Computed values

monoclinic cesium tetrachloromercurate (space group P2_1, No. 4) was studied in GGA-PBEsol, where its volume per atom equals 36 Å³/atom. As measured, Cs2HgCl4 (Pnma) has a volume of 35.14 Å³/atom (diffraction).